First-principles data

Calculations on zinc-blende BeS (F-43m, No. 216) with HSE06@PBE yield a theoretical direct band gap of 6.835 eV. With GW (G₀W₀@PBE), we obtain for zinc-blende GaP (F-43m) a theoretical direct band gap of 2.655 eV. Measurements on GaP (F-43m) find a smallest direct gap of 2.78 eV (E0 end point of the alloy series). Calculations on BaCdW2O8 (I-4) with HSE06@PBE yield a theoretical direct band gap of 4.486 eV. With HSE06@PBE, we obtain for Sn3Zr3N8 (Imm2, No. 44) a theoretical direct band gap of 2.110 eV.